Calculated properties

| crystal | space group | case | functional | remark | volume [Å³/atom] | lab value |
|---|---|---|---|---|---|---|
| GdGa0.75Sc0.25O3 | Pnma, orthorhombic | configurationally random alloy | DFT-r2SCAN | - | 11.6 | - |
| TaVTe4 | P2/m | - | r²SCAN+rVV10 | - | 27.6 | - |
| In2HfI4Cl2 | C2/m | - | r²SCAN+rVV10 | - | 34.7 | - |
| SrHf0.5Sn0.5O3 | I4/mcm | random alloy | DFT-r2SCAN | The cell didn't keep the structure that is given, since the atoms of one kind of site moved 0.32 Å together, so its values are those of a distorted form | 13.5 | - |
| (Al0.9375Dy0.0625)2O3 | R-3c, rhombohedral | configurationally random alloy | DFT-r2SCAN | - | 8.8 | - |
| Mo0.875Cr0.125Te2 | P63/mmc | random alloy | r²SCAN+rVV10 | - | 25.8 | - |
| Ru0.75Mn0.25Si | P213 | random alloy | DFT-r2SCAN | - | 12.8 | - |
| Hf2Ge0.5Ga0.5 | I4/mcm, tetragonal | configurationally random alloy | DFT-r2SCAN | - | 19.4 | - |
| Ta2CTeS | P3m1 | - | r²SCAN+rVV10 | - | 17.6 | - |
| Zr0.95Sn0.05O2 | P2_1/c, monoclinic | configurationally random alloy | DFT-r2SCAN | - | 11.8 | - |
| Gd4 Hf3 O12 | P-1, triclinic | - | DFT-r2SCAN | - | 13.6 | - |
| Bi2 I2 Se1 Te1 | Pm, monoclinic | - | r²SCAN+rVV10 | - | 37.3 | - |
| (In0.625Ga0.375)2O3 | R-3c, rhombohedral | configurationally random alloy | DFT-r2SCAN | - | 11.6 | - |
| Na2 S3 Sn2 | Cm, monoclinic | - | r²SCAN+rVV10 | - | 25.3 | - |
| Cu0.125Ag0.875GaS2 | I-42d, tetragonal | configurationally random alloy | DFT-r2SCAN | - | 21.1 | - |
| B1 Co1 Mg1 O4 | Pnma, orthorhombic | - | DFT-r2SCAN | - | 8.6 | - |
| silicon phosphide | P-3m1, trigonal | - | r²SCAN+rVV10 | - | 20.7 | SiP (Cmc21): volume = 20.64 Å³/atom (293 K, diffraction) |
| AgGa0.9In0.1O2 | R-3m, rhombohedral | configurationally random alloy | DFT-r2SCAN | - | 12.2 | - |
| Ni1 P4 Si3 | I-42m, tetragonal | - | DFT-r2SCAN | - | 17.3 | volume = 17.22 Å³/atom (diffraction) |
| Ta2Pt3S8 | Pbam | - | DFT-r2SCAN | - | 20.7 | - |
| La1 Rh1 Sn1 | P-62m, hexagonal | - | DFT-r2SCAN | - | 23.0 | - |
| Zr0.25Y0.75IrSi | Pnma, orthorhombic | configurationally random alloy | DFT-r2SCAN | - | 17.4 | - |
| Hf1 N5 Y4 | I4, tetragonal | - | DFT-r2SCAN | - | 13.9 | - |
| silver bismuth telluride | R-3m, rhombohedral | - | r²SCAN+rVV10 | - | 29.0 | AgBiTe2 (P-3m1): volume = 29.89 Å³/atom (diffraction) |
| Sc2S2.65Se0.35 | Fddd, orthorhombic | configurationally random alloy | DFT-r2SCAN | - | 21.7 | - |
| Mg0.875Cu0.125O | Fm-3m, cubic | configurationally random alloy | DFT-r2SCAN | - | 9.3 | - |
| ScV0.75As0.25O4 | I4_1/amd, tetragonal | configurationally random alloy | DFT-r2SCAN | - | 11.7 | - |
| CuIn0.733Rh0.267O2 | R-3m, rhombohedral | configurationally random alloy | DFT-r2SCAN | - | 13.1 | - |
| Cu3 Nb2 O8 | P-1, triclinic | - | DFT-r2SCAN | - | 11.5 | - |
| GaV2O6 | Cm | - | r²SCAN+U | - | 12.4 | - |
| InGa7O12 | P-1 | - | DFT-r2SCAN | - | 10.9 | - |
| Ca2N | P-3m1 | - | r²SCAN+rVV10 | - | 23.8 | Ca2N (R-3m): volume = 24.02 Å³/atom (298 K, diffraction) |